Simulation summary

Formula; Symmetry; Case; Theory; Remark; Volume [Å³ per atom]; experiment
Sc2In3Ga2N7; I4mm; at 6 GPa; PET-OMat-S (machine-learned potential); -; 11.4; -
Hf5FeAg4; P4/mmm; -; DFT-PBEsol; -; 18.1; -
tetragonal AIS; -; +2.25% biaxial strain in the (001) plane; DFT-PBEsol; -; 24.1; unstrained AgInS2 (I-42d): volume 24.16 Å³/atom (diffraction)
Ag7Si2; P-3m1; -; BEEF-vdW; -; 17.8; -
C12H24N2S2; P-1; -; HSE06+D3; -; 8.9; -
chalcopyrite CuGaS2; I-42d; -; DFT-r2SCAN; -; 18.6; volume 18.75 Å³/atom (diffraction)
MnAgCuAl; F-43m; -; DFT-r2SCAN; -; 14.7; -
CoPt2Ni8; C2/m; -; EAM (force field); -; 11.3; -
C18H8N4O2; P2_1/c; at 4 GPa; MACE-MPA-0+D3(BJ) (machine-learned potential); -; 8.6; C18H8N4O2 (P21/c) at ambient pressure: volume 10.16 Å³/atom (296 K, diffraction)
Ta3SnSi; Cmmm; -; DFT-r2SCAN; -; 17.6; -
Au2CuSn4; R-3m; -; r2SCAN+SOC; -; 22.6; -
SrPdFeAs2; F222; -; DFT-r2SCAN; -; 20.3; -
zinc-blende SiGe; F-43m; -; DFT-PBEsol; -; 21.3; -
Ti12FeCo3; C2/m; -3% biaxial strain in the (001) plane; DFT-PBEsol; -; 13.9; -
HfTi3Se8; C2/m; -; DFT-r2SCAN; -; 22.7; -
NiAlSn; F-43m; -; MACE-MPA-0 (machine-learned potential); -; 17.5; -
AlB2-type tungsten diboride; P6/mmm; -; DFT-PBEsol; -; 8.7; volume 8.03 Å³/atom (diffraction)
Ga4Al4P5As3; Pmm2; at 2 GPa; DFT-PBEsol; -; 20.7; -
PtPd2Tl; P4/mmm; -; DFT (LDA); -; 15.8; -
SnCd3SeTe3; Amm2; -; r2SCAN-L; -; 33.1; -
SnHgS2; P3m1; at 2 GPa; DFT-PBEsol; -; 27.6; -
UWB4; Cmmm; -; DFT-r2SCAN; doubtful; 10.6; -
Ba3SrPb2O8; Amm2; -; DFT-PBEsol; -; 17.1; -
Cs2NaNF6; Fm-3m; -; DFT-PBEsol; -; 15.5; -